DFT results

According to r²SCAN, SnInTe [R-3m] has a computed least direct gap of 0.13 eV.
Experiment gives In2Se3 (R3m) a formation enthalpy of -275.8 kJ/mol (recommended value from an assessment of experiments). At the r2SCAN+rVV10 level, 3R alpha-In2Se3 shows a formation energy of -0.7 eV/atom.